Computed values

AlBN2 (space group P3m1), +0.75% biaxial strain in the (0001) plane by PBEsol -> cell parameter a 2.872 angstrom, c lattice constant 4.653 angstrom, ρ_calc 3.287 g cm⁻³, ⟨d_NN⟩ 1.645 angstrom, minimum distance from B to its nearest neighbors 1.518 angstrom, longest B–X distance (X = first-shell neighbor) 1.518 angstrom
IrO4Pb2 (space group P4/mmm) by vdW-DF-cx -> density of electronic states g(E) within roughly 0.4 eV on either side of the Fermi level 0.769 states/eV per atom
CdTe3Zn2 (space group Cmc21) by r2SCAN -> lowest zone-center optical phonon frequency (negative if imaginary) 36.34 cm⁻¹
IrPd3 (space group Pm-3m) by HSE06 -> cell volume per atom 14.6 Å^3/atom
NiPtSi2 (space group Pm), -0.8% biaxial strain in the (001) plane by r2SCAN -> density of electronic states g(E) within roughly 0.4 eV on either side of the Fermi level 0.279 states/eV per atom, energy relative to the unstrained structure 1.668 meV/atom, mean biaxial stress (tension positive) -2.428 GPa
AlInO3 (space group R3c), -1% biaxial strain in the (0001) plane by SCAN -> cell volume per atom 10.0 Å^3/atom
ordered Zr0.5Ti0.5Co (space group P4/mmm), P4/mmm order with 67% unlike pairs by EAM (force field) -> S-wave velocity of the polycrystalline material 2.328 km/s, Debye temperature from elastic constants 316.5 K
LaInOSe2 (space group Aem2) by HSE06 -> computed bandgap energy 1.69 eV
Cd4GeO8Si (space group P2/m), +0.8% biaxial strain in the (010) plane by MGGAC -> hole effective mass (harmonic mean over directions) 2.039 m_0
ordered In0.8Al0.2N (space group Cm), -1% biaxial strain in the (001) plane by r2SCAN -> longest In–X distance (X = first-shell neighbor) 2.188 angstrom, strain along the (001) plane normal 1.049 %
BaBiMn2P (space group I4mm) by r2SCAN (remark: not the ground state) -> density of electronic states g(E) within roughly 0.2 eV on either side of the Fermi level 0.524 states/eV per atom, DOS spin polarization near E_F -11.18 %, largest on-site spin moment 2.462 Bohr magnetons
BaCdO2 (space group P4/nmm) by PBEsol+D3(BJ) (remark: doubtful) -> hole effective mass (harmonic mean over directions) 1.043 m_0
Al4Ca2Ga3Li (space group P-4m2) by PBEsol -> density of electronic states g(E) within roughly 0.2 eV on either side of the Fermi level 0.229 states/eV per atom, polycrystalline shear modulus in the Voigt-Reuss-Hill approximation 39.85 GPa, Hill Young's modulus E_H 96.98 GPa, c11 99.71 GPa, c12 35.76 GPa, c13 29.39 GPa
Pb3Hg2S5 (space group I4/mmm) by r2SCAN (remark: doubtful: the gap is so narrow that the bands may be inverted) -> effective mass of electrons 0.21 m_0
AlPd12TiV2 (space group I4/mmm) by r2SCAN (remark: doubtful: the average over energy may be far from the value at the Fermi level itself, and can even change the other way) -> DOS spin polarization near E_F 36.04 %
Hg2MgMn3Te6 (space group C2), on the lattice of MgCd3Hg2Te6 by HSE06 -> ⟨d_NN⟩ 2.820 angstrom, average Mn-site bond length (4 nearest neighbors) 2.808 angstrom
C16H28CuN2O2 (space group C2/c) by HSE06+D3(BJ) (remark: doubtful: it includes the strain energy of another functional's geometry) -> ΔE_f -0.20 eV atom⁻¹
CaIrO3 (calcium iridate) (space group P6322) by OFR2 -> cell volume per atom 13.4 Å^3/atom; vs observed: CaIrO3 (Cmcm): volume = 11.31 Å³/atom (205 K, diffraction)
Br2I4Rb2V (space group I4/mmm) by r2SCAN (remark: doubtful) -> effective mass of electrons 2.82 m_0
Sr2Ca2SiGe (space group Imma) by HSE06 -> cell volume per atom 31.7 Å^3/atom
FeTa2W (space group P4/mmm), no spin by r²SCAN-L (remark: doubtful: it includes the strain energy of another functional's geometry) -> E − E_FM (reference started ferromagnetic) 183.0 meV per Fe atom
Ca2OsBiO6 (space group R-3), -1% biaxial strain in the (0001) plane by HSE12 -> computed bandgap energy 2.12 eV
Cl2F3ISi (space group Cmce), at 2 GPa by r²SCAN+D4+SOC -> hole effective mass (harmonic mean over directions) 1.160 m_0
PbS4Sn2Zn (space group P2/m) by HSE06 (remark: doubtful: it includes the strain energy of another functional's geometry) -> ΔE_f -0.37 eV atom⁻¹
GeO8PbZn4 (space group C2/m) by HSE06 -> computed direct gap E_g,dir 2.277 eV, median ħω of optical transitions 10.42 eV
IrMoScTa (space group F-43m) by PBEsol -> ΔE_f -0.44 eV atom⁻¹
GaH6InMn (space group P312) by TASK -> largest on-site spin moment 1.726 Bohr magnetons
Cu3GeO4 (space group I-42m) by r2SCAN -> cell volume per atom 11.7 Å^3/atom
HgMg2SeTe4Zn2 (space group Cm), +1% biaxial strain in the (010) plane by r2SCAN -> computed bandgap energy 0.65 eV
AlInS6Zn3 (space group R3), on the lattice of Zn3InAlSe6 by PBEsol -> effective mass of electrons 0.20 m_0
Co2BO3F (space group R-3c) by r2SCAN (remark: not the ground state) -> cell volume per atom 16.0 Å^3/atom
Ag6CaGe2 (space group P4/mmm), on the lattice of CaAg6Sn2 by HSEsol+SOC -> computed bandgap energy 0.00 eV